First-principles data

Q: What does revM06 give for ordered Mg$_{0.5}$Hg$_{0.5}$Te in R3m, rhombohedral?
A: The atomic volume is 34.2 Å³ per atom.

Task: estimate the TPSS result for L10 AuCu in P4/mmm (-1% uniaxial strain along [110]).
Answer: atomic volume 14.5 Å³ per atom
Experimentally, unstrained AuCu (P4/mmm) has a volume of 14.39 Å³/atom (diffraction).

Task: estimate the HISS result for ordered Cd$_{0.75}$Zn$_{0.25}$O in P$\bar{4}$3m, cubic (+0.5% equibiaxial strain in (110)).
Answer: atomic volume 14.9 Å³ per atom

Q: What does DFT-LDA give for TiPt$_{2}$S$_{2}$Se$_{4}$ in P3m1, trigonal (remark: doubtful: it relaxed to a cell whose proportions differ from the given one's by over 8%)?
A: The atomic volume is 19.1 Å³ per atom.

Task: estimate the MS-B86bl result for NbS (niobium monosulfide) in P$\bar{6}$m2, hexagonal.
Answer: atomic volume 15.5 Å³ per atom
As measured, it has a volume of 15.55 Å³/atom (diffraction).

Task: estimate the r2SCAN meta-GGA result for Sc$_{2}$MnOs$_{2}$Sn in P$\bar{3}$m1, trigonal.
Answer: atomic volume 16.9 Å³ per atom

Task: estimate the SevenNet-0 (machine-learned potential) result for Ba$_{3}$CoN$_{2}$O in P4/mmm, tetragonal.
Answer: atomic volume 22.0 Å³ per atom

Q: What does r2SCAN+rVV10 give for PdGeS$_{4}$ in P2/m, monoclinic?
A: The atomic volume is 19.7 Å³ per atom.

Q: What does HSE03 give for NiRhCo$_{8}$ in P4/m, tetragonal?
A: The atomic volume is 11.8 Å³ per atom.

Q: What does r2SCAN+D3(BJ)-ATM give for AgNCO in P2$_{1}$/m, monoclinic (uniaxially strained by -1.5% along [100])?
A: The atomic volume is 14.2 Å³ per atom.
Measurements on unstrained AgNCO (P21/m) find a volume of 14.89 Å³/atom (diffraction).

Q: What does r2SCAN+D3(BJ) give for AlAsGeSe in P3m1?
A: The atomic volume is 24.5 Å³ per atom.

Q: What does r2SCAN meta-GGA give for double perovskite MgLa$_{2}$TiO$_{6}$?
A: The atomic volume is 12.2 Å³ per atom.
Experimentally, it has a volume of 12.10 Å³/atom (diffraction).

Q: What does BEEF-vdW give for In3Al2AsSb4 in R3m (-1.5% biaxial strain in the (0001) plane)?
A: The atomic volume is 32.4 Å³ per atom.

Task: estimate the DFT-LDA result for S (sulfur) in C222$_{1}$, orthorhombic (+0.75% equibiaxial strain in (001)).
Answer: atomic volume 22.1 Å³ per atom
In the lab, unstrained S (Fddd) shows a volume of 25.78 Å³/atom (diffraction).

Q: What does r2SCAN meta-GGA give for Sr$_{2}$SnBi$_{2}$ in Cmc2$_{1}$, orthorhombic?
A: The atomic volume is 36.6 Å³ per atom.

Task: estimate the DFT-LDA result for CaLa$_{2}$SnO$_{6}$ in R3, rhombohedral.
Answer: atomic volume 14.0 Å³ per atom

Task: estimate the HSE06 hybrid DFT result for GaAlB2As2P2 in Pm.
Answer: atomic volume 17.0 Å³ per atom

Q: What does r2SCAN+SOC give for ScTaB$_{4}$ in P6/mmm, hexagonal?
A: The atomic volume is 9.4 Å³ per atom.

Q: What does CHGNet 0.3.0 (machine-learned potential) give for BeZnSe$_{2}$ in P$\bar{4}$m2, tetragonal (uniaxially strained by -2% along [001])?
A: The atomic volume is 20.0 Å³ per atom.

Q: What does WC give for Ca$_{3}$PBr$_{3}$ in Pm$\bar{3}$m, cubic (uniaxially strained by -1.5% along [001])?
A: The atomic volume is 27.7 Å³ per atom.

Task: estimate the DFT-LDA result for Ti$_{6}$CN$_{5}$ in P$\bar{3}$1m, trigonal.
Answer: atomic volume 9.2 Å³ per atom

Q: What does PET-OMat-S (machine-learned potential) give for SrMg2N2 in P-3m1?
A: The atomic volume is 14.7 Å³ per atom.

Task: estimate the rev-vdW-DF2 result for WTe$_{2}$ (tungsten ditelluride) in R3m, rhombohedral.
Answer: atomic volume 25.8 Å³ per atom

Task: estimate the GGA-PBEsol result for Sc$_{2}$PbTiO$_{6}$ in R3, rhombohedral (+1.2% equibiaxial strain in (0001)).
Answer: atomic volume 12.4 Å³ per atom

Q: What does HSE06 hybrid DFT give for h-BN-type zinc oxide in P6$_{3}$/mmc, hexagonal?
A: The atomic volume is 11.5 Å³ per atom.
In the lab, ZnO (P63mc) shows a volume of 11.90 Å³/atom (298 K, diffraction).

Task: estimate the MS0 result for SrNi$_{2}$Si$_{2}$ in I4/mmm, tetragonal.
Answer: atomic volume 16.5 Å³ per atom

Task: estimate the r2SCAN meta-GGA result for purple plague (AuAl$_{2}$) (-1.2% equibiaxial strain in (001)).
Answer: atomic volume 17.9 Å³ per atom
Experiment gives unstrained AuAl2 (Fm-3m) a volume of 18.00 Å³/atom (diffraction).

Task: estimate the HSE06 hybrid DFT result for Ni$_{2}$Sn in Fd$\bar{3}$m, cubic.
Answer: atomic volume 13.7 Å³ per atom

Task: estimate the PET-OMAD-S (machine-learned potential) result for Rb$_{2}$ZnGeSe$_{4}$ in I$\bar{4}$2m, tetragonal.
Answer: atomic volume 27.3 Å³ per atom

Task: estimate the r2SCAN meta-GGA result for NbPtCu$_{4}$ in F$\bar{4}$3m, cubic (-0.8% equibiaxial strain in (110)).
Answer: atomic volume 12.7 Å³ per atom

Task: estimate the DFT-LDA result for LaTaO$_{4}$ (lanthanum tantalate) in I4$_{1}$/a, tetragonal.
Answer: atomic volume 13.4 Å³ per atom
Experiment gives LaTaO4 (Cmc21) a volume of 13.70 Å³/atom (diffraction).

Q: What does PET-OMAD-S (machine-learned potential) give for NbSi in Cmcm, orthorhombic?
A: The atomic volume is 15.1 Å³ per atom.